* Mo2Si [P-31m]: DFT-PBEsol (remark: without LO-TO splitting) highest Γ-point phonon frequency 457 cm-1
* ordered Cd0.75Hg0.25Te [R3m]: DFT-r2SCAN (remark: without LO-TO splitting) highest Γ-point phonon frequency 154 cm-1
* MgCd2BeSSe3 [Pm]: DFT-PBEsol (remark: without LO-TO splitting) highest Γ-point phonon frequency 440 cm-1
* SrIn2S2Se2 [Cccm]: PET-MAD-S 1.6+D3(BJ) (machine-learned potential) (remark: without LO-TO splitting) highest Γ-point phonon frequency 352 cm-1
* AgAlO2 [I-42d]: DFT (LDA) (remark: without LO-TO splitting) highest Γ-point phonon frequency 829 cm-1 [measured: AgAlO2 (3-layer polytype, R-3m): highest zone-centre phonon 711 cm⁻¹ (powder, Raman)]
* GeHf3O8 [P2/m]: DFT-r2SCAN (remark: without LO-TO splitting) highest Γ-point phonon frequency 818 cm-1
* hcp Ir [P63/mmc], biaxial ε_∥ = +2.4%, (11-20) plane: DFT-r2SCAN (remark: without LO-TO splitting) highest Γ-point phonon frequency 169 cm-1
* ordered Ge0.25Si0.75 [I-42d], ε = +3% along [100], all other strain components zero: DFT-PBEsol (remark: without LO-TO splitting) highest Γ-point phonon frequency 475 cm-1 [measured: Ge0.25Si0.75 (diamond-type random alloy, Fd-3m): highest zone-centre phonon 502 cm⁻¹ (film, 300 K, Raman scattering)]
* MgBi2O6 [P42/mnm]: PET-OMat-S (machine-learned potential) (remark: without LO-TO splitting) highest Γ-point phonon frequency 620 cm-1
* OsO4 [I-42m], at 6 GPa: HSE06+D3 (remark: without LO-TO splitting) highest Γ-point phonon frequency 1078 cm-1
* YAuSi [P63mc]: DFT-PBEsol (remark: without LO-TO splitting) highest Γ-point phonon frequency 318 cm-1
* NbNi2 [Immm], biaxial ε_∥ = +3.6%, (001) plane: DFT-PBEsol (remark: without LO-TO splitting) highest Γ-point phonon frequency 237 cm-1
* Ba3GeO [Imma]: DFT-r2SCAN (remark: without LO-TO splitting) highest Γ-point phonon frequency 305 cm-1
* ordered Hg0.25Zn0.75Te0.25Se0.75 [Pm]: DFT-PBEsol (remark: without LO-TO splitting) highest Γ-point phonon frequency 216 cm-1
* Ti3Si4C7 [R3m], +1% biaxial strain in the (10-10) plane: DFT-PBEsol (remark: without LO-TO splitting) highest Γ-point phonon frequency 830 cm-1
* Al2ZrN2 [R-3m], same cell size and shape as Sc2ZrN2: r²SCAN+D3(BJ) (remark: without LO-TO splitting) highest Γ-point phonon frequency 433 cm-1
* Ti3TaMoAl [I4/mmm]: PET-MAD-S 1.6 (machine-learned potential) (remark: without LO-TO splitting) highest Γ-point phonon frequency 320 cm-1
* Cs2SrF4 [I4/mmm]: DFT-r2SCAN (remark: without LO-TO splitting) highest Γ-point phonon frequency 372 cm-1
* HfPtSi [F-43m]: DFT-PBEsol (remark: without LO-TO splitting) highest Γ-point phonon frequency 262 cm-1
* wurtzite CdTe, uniaxial [0001] strain of -1%: DFT-r2SCAN (remark: without LO-TO splitting) highest Γ-point phonon frequency 145 cm-1 [measured: unstrained CdTe (F-43m): highest zone-centre phonon 141 cm⁻¹ (Raman scattering)]
* Ga4GeAs2Se [I-42m], same cell size and shape as Ga4GeSb2Se: SevenNet-0 (machine-learned potential) (remark: without LO-TO splitting) highest Γ-point phonon frequency 193 cm-1
* SrCuGe3 [I4mm], same cell size and shape as SrPtGe3: DFT-r2SCAN (remark: without LO-TO splitting) highest Γ-point phonon frequency 208 cm-1
* CsCdTlF4 [I4mm]: PET-MAD-S 1.6 (machine-learned potential) (remark: without LO-TO splitting) highest Γ-point phonon frequency 415 cm-1
* W3S8O [Cmmm], at 4 GPa: DFT-HSE06 (remark: without LO-TO splitting) highest Γ-point phonon frequency 553 cm-1